1. IrTl2AsO8 (Cmmm, #65): MACE-MPA-0 (machine-learned potential) (remark: without LO-TO splitting) highest optical phonon frequency at Γ 650 cm^-1
2. Fe2Co3 (R-3m, #166): DFT-PBEsol mean density of states in a window of roughly ±0.2 eV centred on E_F 0.870 states/eV per atom, spin polarization around the Fermi energy -62.78 %, maximum local spin moment 2.630 μB
3. Co3Pt3Cu (Cm, #8), [001], [010] shear strain component = +2.25%: PBEsol+DMFT largest screened d-shell local moment in the paramagnetic phase 1.351 μB, maximum short-time (τ = 0) d-shell moment 1.799 μB, quasiparticle mass enhancement 1/Z 2.962
4. Ge2Te3 (P-31m, #162): DFT (LDA) mean density of states in a window of roughly ±0.2 eV centred on E_F 0.425 states/eV per atom
5. MnTiVSe4 (Cm), spins parallel: mBEEF net magnetization 0.59 μB/atom
6. Ca3CdNb2O9 (P-3m1, #164): DFT-PBEsol enthalpy of formation -2.61 eV/atom
7. Sr3TiSnO7 (I4mm, #107): DFT-HSE06 calculated band gap E_g 3.51 eV
8. Sr3MgFe2O9 (P3m1, #156): DFT-HSE06 atomic volume 11.3 A^3/atom
9. HfV (Pm-3m, #221), tetrahedral magnetic structure: DFT-PBEsol mean distance to the closest neighbouring atom 2.824 Å
10. Mg4LaIn3 (P4/mmm, #123): PET-OMat-S (machine-learned potential) atomic volume 26.7 A^3/atom
11. LaWO4 (Cmmm, #65): MACE-MPA-0 (machine-learned potential) minimum optical phonon frequency ω_min at the Γ point (imaginary modes negative) 36.91 cm^-1
12. MgCd3Zn2Te6 (P3m1, #156): TASK CBM effective mass 0.22 m0
13. Sr4Ag3Ga (Pmm2, #25), fixed Sr4Zn3Ga cell: DFT-r2SCAN mean distance to the closest neighbouring atom 2.977 Å, mean distance d_avg of the 2 nearest atoms from the Ag site 2.704 Å
14. niobium disulfide (R-3m, #166), biaxially strained by +2.4% in the (0001) plane: SCAN+rVV10 calculated band gap E_g 0.00 eV [measured: unstrained NbS2 (P63/mmc): band gap = 0 eV (a metal, no gap)]
15. LaCdGa (P63/mmc, #194): OFR2 mean density of states in a window of roughly ±0.2 eV centred on E_F 0.630 states/eV per atom
16. AgBi (P63/mmc, #194): PET-MAD-S 1.6 (machine-learned potential) enthalpy of formation 0.14 eV/atom
17. ruthenium tetroxide (C2/c, #15), under an applied pressure of 1.5 GPa: HSE06+D3 absorption edge at α = 10 μm⁻¹ 3.935 eV, optical reflectivity at a wavelength of 589 nm 15.79 %, 589 nm refractive index 2.319, extinction coefficient at 589 nm 0.000, 193 nm refractive index 2.003, extinction coefficient at 193 nm 0.217
18. B2 PdAl, biaxially strained by -0.8% in the (001) plane: LAK mean density of states in a window of roughly ±0.2 eV centred on E_F 0.309 states/eV per atom, avg. Fermi velocity v_F 10.81 10⁵ m/s
19. Sc2GaAlN4 (I-4, #82): DFT-HSE06 calculated lowest direct bandgap 4.167 eV
20. AlGaP2Te4Se4 (P1): HISS CBM effective mass 0.57 m0
21. Pt5PdSe12 (C2/m, #12): r²SCAN+D3(BJ) atomic volume 21.7 A^3/atom
22. magnesium telluride (R-3m, #166): r²SCAN+D3(BJ) K_0 21 GPa
23. Hg4PbTe5 (R-3m, #166), fixed Cd4PbTe5 cell: DFT-PBEsol mean density of states in a window of roughly ±0.2 eV centred on E_F 0.497 states/eV per atom
24. CrCo3 (Pm-3m, #221): MS-PBEl enthalpy of formation 0.16 eV/atom